{"compound": "CuMnF6", "space_group": "P4_2nm", "method": "PBE+U", "a-axis length [angstrom]": 4.767, "unit-cell edge length c [angstrom]": 8.755}
{"compound": "MnMo3P4", "space_group": "P-6m2", "method": "GGA-PBE", "DOS within ~0.2 eV of E_F [states/eV per atom]": 0.489, "spin polarization around the Fermi energy [%]": 4.35, "maximum local spin moment [Bohr magnetons]": 0.713}
{"compound": "B4N3P", "space_group": "R-3m", "system": "[1-100]–[11-20] shear strain: +3%", "method": "PBE+D3(BJ)", "remark": "doubtful", "hole effective mass m_h* harmonically averaged over directions [m₀]": 1.043}
{"compound": "Cs2PbSnCl6", "space_group": "P4/mmm", "method": "GGA-PBE", "density [g cm⁻³]": 3.636, "average nearest-neighbor distance ⟨d_NN⟩ [angstrom]": 3.061, "a-axis length [angstrom]": 5.681, "unit-cell edge length c [angstrom]": 11.38, "average of the 2 shortest interatomic distances from the Cl site [angstrom]": 2.842}
{"compound": "BaMgTi2O6", "space_group": "Pmm2", "method": "MACE-MPA-0+D3(BJ) (machine-learned potential)", "G_Hill [GPa]": 39.69, "Hill-averaged Young's modulus [GPa]": 97.63, "VRH Poisson's ratio": 0.230, "aggregate compressional wave velocity V_P [km s⁻¹]": 5.043, "polycrystalline transverse sound velocity [km s⁻¹]": 2.986, "elastic-constant Debye temperature T_D [K]": 416.8}
{"compound": "LiNO2", "space_group": "Imm2", "method": "PBE0", "computed band gap [eV]": 4.72}
{"compound": "Ag3As", "space_group": "Pmm2", "system": "+2% biaxial strain in the (001) plane", "method": "optB86b-vdW", "atomic volume [Å3/atom]": 17.9}
{"compound": "Ba2SnRuO6", "space_group": "C2/m", "method": "revTPSS", "net magnetization [μ_B/atom]": 0.20}
{"compound": "Ge2SnSiO8", "space_group": "Immm", "system": "-2.4% (010) biaxial strain", "method": "MACE-MPA-0 (machine-learned potential)", "atomic volume [Å3/atom]": 9.6}
{"compound": "BaSe2", "space_group": "I4/mmm", "method": "GGA-PBEsol", "atomic volume [Å3/atom]": 31.8, "measured": "BaSe2 (C2/c): volume = 33.10 Å³/atom (diffraction)"}
{"compound": "TiMoGe", "space_group": "R3m", "method": "GGA-PBE", "density [g cm⁻³]": 6.732, "average nearest-neighbor distance ⟨d_NN⟩ [angstrom]": 2.586, "a-axis length [angstrom]": 4.198, "average of the 6 shortest interatomic distances from the Ge site [angstrom]": 2.586}
{"compound": "Cs2AgTaS4", "space_group": "Fddd", "system": "uniaxially strained by +1% along [001]", "method": "GGA-PBEsol", "a-axis length [angstrom]": 5.874, "unit cell dimension b [angstrom]": 14.02, "unit-cell edge length c [angstrom]": 24.64, "density [g cm⁻³]": 4.470, "average nearest-neighbor distance ⟨d_NN⟩ [angstrom]": 2.626, "d_min(Ta–first shell) [angstrom]": 2.289, "measured": "Cs2AgTaS4 (Fddd): a = 5.976, b = 14.098, c = 24.61 Å (diffraction, on the paper's own axes)"}
{"compound": "HfSiSe", "space_group": "P4/nmm", "system": "+2% (001) biaxial strain", "method": "PBE+D3(BJ)-ATM+SOC", "atomic volume [Å3/atom]": 18.1, "measured": "unstrained HfSiSe (P4/nmm): volume = 18.27 Å³/atom (diffraction)"}
{"compound": "RbNaO", "space_group": "P4/nmm", "system": "P = 6 GPa", "method": "HSE06@PBE", "computed minimum vertical band gap [eV]": 3.278}
{"compound": "double perovskite Sr2CuTeO6", "method": "MACE-MPA-0 (machine-learned potential)", "atomic volume [Å3/atom]": 13.1, "measured": "volume = 12.49 Å³/atom (diffraction)"}
{"compound": "CdMnSe2", "space_group": "Cm", "system": "-0.8% (010) biaxial strain", "method": "GGA-PBEsol", "a-axis length [angstrom]": 7.116, "unit cell dimension b [angstrom]": 4.252, "unit-cell edge length c [angstrom]": 6.786, "density [g cm⁻³]": 5.262, "average nearest-neighbor distance ⟨d_NN⟩ [angstrom]": 2.513, "d_min(Se–first shell) [angstrom]": 2.480}
{"compound": "Ag4Cr2O5", "space_group": "Fddd", "method": "r²SCAN", "net magnetization [μ_B/atom]": 0.00}
{"compound": "Al2TaNbO8", "space_group": "Pnc2", "system": "+1.5% (100) biaxial strain", "method": "MACE-MPA-0 (machine-learned potential)", "atomic volume [Å3/atom]": 10.6}
{"compound": "TaW2Si6", "space_group": "C2/m", "method": "TPSS", "computed band gap [eV]": 0.00}
{"compound": "Sn3PtS8", "space_group": "R-3m", "method": "GGA-PBEsol", "remark": "without LO-TO splitting", "top zone-centre optical mode [cm^-1]": 337}
{"compound": "Ir2Pt2GeSi3", "space_group": "Pm", "method": "PET-OMAD-S (machine-learned potential)", "bulk modulus B_0 [GPa]": 196}
{"compound": "NiAg", "space_group": "P6_3/mmc", "method": "MACE-MPA-0 (machine-learned potential)", "bulk modulus B_0 [GPa]": 119}
{"compound": "SrPd2As2", "space_group": "I4/mmm", "method": "GGA-PBE", "ρ × λ parallel to the c axis [10⁻¹⁶ Ω m²]": 10.06}
{"compound": "C5Si", "space_group": "P-3m1", "method": "GGA-PBEsol", "hole effective mass m_h* harmonically averaged over directions [m₀]": 0.581, "G_Hill [GPa]": 298.8, "Hill-averaged Young's modulus [GPa]": 683.4, "elastic stiffness c11 [GPa]": 714.5, "elastic stiffness c12 [GPa]": 107.0}